DFT results

HSE06 gives substitutional Se on the Te site in RbCs₃Te₂ (P4̄m2, tetragonal) (1 out of 8) a calculated largest energy gap near the Fermi level of 2.504 eV and a calculated gap between the highest occupied and lowest unoccupied levels of 2.504 eV.
r2SCAN predicts that a neutral Zn-on-Na antisite in post-perovskite NaZnF3 (Cmcm) (30-atom cell) has a calculated largest energy gap near the Fermi level of 3.491 eV and a calculated gap between the highest occupied and lowest unoccupied levels of 0.000 eV.
B1WC predicts that Cl substituting for Se (site 2 of 4) in KAsSe2 (Cc) (1 in 16) (remark: doubtful) has a calculated largest energy gap near the Fermi level of 1.151 eV and a calculated gap between the highest occupied and lowest unoccupied levels of 1.151 eV.
HSE06 predicts that substitutional Co on the Fe site in Rh2O3(II)-type Fe₂O₃ (1 out of 16) has a calculated largest energy gap near the Fermi level of 2.240 eV, a calculated gap between the highest occupied and lowest unoccupied levels of 2.240 eV, a net spin magnetization integrated over the cell of 75 Bohr magnetons and a largest atomic spin magnetic moment of 4.188 Bohr magnetons. In the lab, Fe2O3 (α) shows a band gap of 2.2 eV (n-type).
HLE17 gives a neutral Mg vacancy in MgHgSeTe (Pmm2) (32-atom cell) a calculated largest energy gap near the Fermi level of 1.105 eV and a calculated gap between the highest occupied and lowest unoccupied levels of 0.000 eV.
HSE12s gives substitutional Se on the Te site (site 3 of 7) in Zn₂Hg₄CdTe₇ (Imm2, orthorhombic) (1 out of 14) a calculated largest energy gap near the Fermi level of 0.623 eV and a calculated gap between the highest occupied and lowest unoccupied levels of 0.623 eV.
HSE06 gives Zn substituting for Cu in AgCuInGaSe4 (I-4) (1 in 4) a calculated largest energy gap near the Fermi level of 0.879 eV and a calculated gap between the highest occupied and lowest unoccupied levels of 0.000 eV.
HSE06 predicts that a neutral Zr-site vacancy in ZrK₂F₆ (C2/c, monoclinic) (54 atoms per supercell) has a calculated largest energy gap near the Fermi level of 4.135 eV and a calculated gap between the highest occupied and lowest unoccupied levels of 4.135 eV.
r2SCAN gives F substituting for O in LiH2OCl (Pmma) (1 in 8) a calculated largest energy gap near the Fermi level of 5.525 eV and a calculated gap between the highest occupied and lowest unoccupied levels of 0.000 eV.
vdW-DF2 gives a neutral O-site vacancy in Rb₂AsOF₅ (I4mm, tetragonal) (36 atoms per supercell) a calculated largest energy gap near the Fermi level of 3.307 eV and a calculated gap between the highest occupied and lowest unoccupied levels of 3.307 eV.
PBEsol predicts that substitutional Sn on the Si site in C40 CrSi₂ (P6₂22, hexagonal) (1 out of 18) has a calculated largest energy gap near the Fermi level of 0.244 eV and a calculated gap between the highest occupied and lowest unoccupied levels of 0.244 eV. When undoped CrSi2 (P6222) is measured, the band gap is 0.3 eV (approximate).
HSE06 predicts that a neutral N-site vacancy (site 2 of 2) in Ga₄N₃P (I4̄2m, tetragonal) (32 atoms per supercell) (remark: doubtful: the moment doesn't fit the electron count, so bands are partly filled on this k-mesh) has a calculated largest energy gap near the Fermi level of 0.288 eV, a calculated gap between the highest occupied and lowest unoccupied levels of 0.000 eV, a net spin magnetization integrated over the cell of 0.750 Bohr magnetons and a largest atomic spin magnetic moment of 0.066 Bohr magnetons.
r2SCAN+D3(BJ) gives F substituting for Cl (next to 1 Au) in Cs2CuAuCl6 (I4/mmm) (1 in 18) a calculated largest energy gap near the Fermi level of 2.079 eV and a calculated gap between the highest occupied and lowest unoccupied levels of 0.420 eV.
PBEsol predicts that substitutional H on the O site in Cu₂BaO₂ (I4₁/amd, tetragonal) (1 out of 12) has a calculated largest energy gap near the Fermi level of 1.253 eV and a calculated gap between the highest occupied and lowest unoccupied levels of 0.000 eV.
HSE06 predicts that a neutral H interstitial in Zn₅Cd₂S₇ (R3m, rhombohedral) (42 atoms per supercell) has a calculated largest energy gap near the Fermi level of 1.948 eV and a calculated gap between the highest occupied and lowest unoccupied levels of 0.000 eV.
rev-vdW-DF2 predicts that AlPdZrLi (F4̄3m, cubic) has a calculated largest energy gap near the Fermi level of 0.837 eV and a calculated gap between the highest occupied and lowest unoccupied levels of 0.837 eV.
HISS gives K4AuCl3 (Pm-3m) a calculated largest energy gap near the Fermi level of 4.548 eV and a calculated gap between the highest occupied and lowest unoccupied levels of 4.548 eV.
PBEsol gives substitutional Ga on the Zn site (site 2 of 3) in Zn₃Cd₂Mg₃Se₈ (Pm, monoclinic) (1 out of 6) (remark: doubtful: the moment doesn't fit the electron count, so bands are partly filled on this k-mesh) a calculated largest energy gap near the Fermi level of 0.774 eV and a calculated gap between the highest occupied and lowest unoccupied levels of 0.000 eV.
GW (G0W0 from r2SCAN) predicts that RbSrSb (P4/nmm) has a calculated largest energy gap near the Fermi level of 2.007 eV and a calculated gap between the highest occupied and lowest unoccupied levels of 2.007 eV.
HSE06 gives a neutral Li-site vacancy (site 2 of 3) in CuLi₅O₄ (C2/m, monoclinic) (40 atoms per supercell) a calculated largest energy gap near the Fermi level of 1.911 eV, a net spin magnetization integrated over the cell of 1 Bohr magnetons and a largest atomic spin magnetic moment of 0.253 Bohr magnetons.
r2SCAN gives Hf₂BiNaO₆ (R3, rhombohedral) a calculated largest energy gap near the Fermi level of 3.725 eV and a calculated gap between the highest occupied and lowest unoccupied levels of 3.725 eV.
HSE06 gives substitutional Pb on the Li site in Nb₃LiO₈ (Cmcm, orthorhombic) (1 out of 4) a calculated largest energy gap near the Fermi level of 3.716 eV and a calculated gap between the highest occupied and lowest unoccupied levels of 0.000 eV. In the lab, undoped Nb3LiO8 (P21/c) shows a band gap of 3.89 eV (powder, optical absorption edge).
TPSSh predicts that a neutral P vacancy in BSiPN4 (R3) (49-atom cell) has a calculated largest energy gap near the Fermi level of 2.329 eV, a calculated gap between the highest occupied and lowest unoccupied levels of 2.329 eV, a net spin magnetization integrated over the cell of 1 Bohr magnetons and a largest atomic spin magnetic moment of 0.286 Bohr magnetons.
LDA predicts that substitutional S on the As site in CaSr₂NAs (Imma, orthorhombic) (1 out of 6) has a calculated largest energy gap near the Fermi level of 0.311 eV and a calculated gap between the highest occupied and lowest unoccupied levels of 0.000 eV.
DD-RSH-CAM predicts that a neutral Se-site vacancy (site 2 of 2) in Y₂Se₃ (C2/m, monoclinic) (30 atoms per supercell) (remark: doubtful: the moment doesn't fit the electron count, so bands are partly filled on this k-mesh) has a calculated largest energy gap near the Fermi level of 1.159 eV, a calculated gap between the highest occupied and lowest unoccupied levels of 0.000 eV, a net spin magnetization integrated over the cell of 1.5 Bohr magnetons and a largest atomic spin magnetic moment of 0.125 Bohr magnetons.
evGW0@r2SCAN gives a neutral He interstitial in Ba₃SiO₅ (P4̄3m, cubic) (36 atoms per supercell) (remark: doubtful: the cells may differ in a second way, such as a distortion that only some of them made, so their differences needn't come from the stated change) a calculated largest energy gap near the Fermi level of 4.796 eV and a calculated gap between the highest occupied and lowest unoccupied levels of 4.796 eV.
HSE06 predicts that a neutral O self-interstitial in Pb₂LuSbO₆ (C2/m, monoclinic) (30 atoms per supercell) (remark: doubtful: the cell's symmetry or starting geometry may have kept it from a lower structure) has a calculated largest energy gap near the Fermi level of 1.528 eV, a calculated gap between the highest occupied and lowest unoccupied levels of 1.157 eV, a net spin magnetization integrated over the cell of 2 Bohr magnetons and a largest atomic spin magnetic moment of 1.199 Bohr magnetons.
HSE06 gives substitutional P on the S site (site 1 of 7) in Zn₆Mg₂S₇Se (Pm, monoclinic) (1 out of 14) (remark: doubtful) a calculated largest energy gap near the Fermi level of 1.699 eV, a net spin magnetization integrated over the cell of 1 Bohr magnetons and a largest atomic spin magnetic moment of 0.299 Bohr magnetons.
HSE06 predicts that substitutional Sr on the Rb site (16-fold site) in Au₂Rb₄O (P1̄, triclinic) (1 out of 20) has a calculated largest energy gap near the Fermi level of 1.360 eV and a calculated gap between the highest occupied and lowest unoccupied levels of 0.000 eV.
HSE06 gives a neutral Fr vacancy in Fr2MgS2 (Ibam) (30-atom cell) (remark: doubtful: the k-mesh, or the interpolation on it, may be too coarse) a calculated largest energy gap near the Fermi level of 2.991 eV.
TPSS gives CdFe2O4 (I41/amd) (remark: doubtful: the run may have ended in a false, metastable or unconverged electronic or spin state) a calculated largest energy gap near the Fermi level of 0.410 eV and a calculated gap between the highest occupied and lowest unoccupied levels of 0.410 eV. When CdFe2O4 (Fd-3m) is measured, the band gap is 2.3 eV.
HSE06 predicts that substitutional Ca on the Mg site in Zn₂MgS₂Se (Cm, monoclinic) (1 out of 6) has a calculated largest energy gap near the Fermi level of 3.219 eV and a calculated gap between the highest occupied and lowest unoccupied levels of 3.219 eV.